Simulation summary

crystal & symmetry & case & theory & remark & result & measured \\
\hline
cubic perovskite CsMgCl$_3$ & Pm$\bar{3}$m & at 2 GPa & DD-RSH-CAM & - & theoretical band gap 7.48 eV & CsMgCl3 (P63/mmc) at ambient pressure: band gap = 8.5 eV \\
rhombohedral Au1 Cd2 Ni1 & R3m & - & AM05 & - & density of electronic states g(E) within roughly 0.2 eV on either side of the Fermi level 0.614 states/eV per atom; average Fermi velocity 4.964 10⁵ m/s & - \\
orthorhombic O4 Pt1 Ru1 & Cmmm & -2.4% biaxial strain in the (001) plane & r²SCAN+SOC & - & theoretical band gap 0.00 eV & - \\
orthorhombic Al1 Ga2 P3 & C222 & - & PBEsol & - & cell volume per atom 20.2 Å³ per atom & - \\
SnPb4SeTe4 & C2/m & - & optB88-vdW & doubtful & m$_e$* 0.13 mₑ & - \\
rhombohedral Bi1 Ca1 O3 & R3 & - & N12 & - & theoretical band gap 1.82 eV & - \\
cubic C1 Hf1 N3 Ti3 & Pm$\bar{3}$m & - & r2SCAN & - & crystal density 7.620 g/cm^3; nearest-neighbor distance averaged over all atoms 2.172 angstrom; a 4.344 angstrom; ⟨d$_{NN}$⟩ (Ti site, 6-fold coordination) 2.172 angstrom & - \\
magnesite (MgCO$_3$) & R$\bar{3}$c & - & r2SCAN & - & theoretical minimum direct band gap 6.305 eV & - \\